At the DFT-r2SCAN level, B1 Ni1 V1 [Pnma] shows a volume per atom of 9.4 Å^3/atom. At the r²SCAN+U level, Co1 O6 Te2 Zn1 [P2_1] shows a volume per atom of 14.6 Å^3/atom. According to DFT-r2SCAN, Mn1 O6 Os1 Sr2 [P4/m] has a volume per atom of 11.9 Å^3/atom. According to DFT-r2SCAN, Mg3 Rh1 [C2/m] has a volume per atom of 18.1 Å^3/atom. In the lab, Mg3 Rh1 (P63cm) shows a volume of 18.62 Å³/atom (diffraction). At the DFT-r2SCAN level, BaAu2F8 [P-1] shows a volume per atom of 17.8 Å^3/atom. In the lab, BaAu2F8 (I-4) shows a volume of 16.55 Å³/atom (diffraction). According to DFT-r2SCAN, B1 Nb5 Si3 [P6_3/mcm] has a volume per atom of 14.8 Å^3/atom. At the DFT-r2SCAN level, Al1 B4 N1 O6 [P6_3mc] shows a volume per atom of 7.5 Å^3/atom. According to DFT-r2SCAN, Ca3 Gd1 Si8 [P-4m2] has a volume per atom of 20.3 Å^3/atom. At the r²SCAN+rVV10 level, As2 Cl1 K1 O3 [R3m] shows a volume per atom of 18.9 Å^3/atom. According to r²SCANh, As2 Cu4 P6 Si1 [P-1] has a volume per atom of 17.1 Å^3/atom. According to DFT-r2SCAN, BaMnAs [P4/nmm] has a volume per atom of 30.1 Å^3/atom. At the r²SCAN+D4 level, BiIrS3 [Pnma] shows a volume per atom of 20.1 Å^3/atom.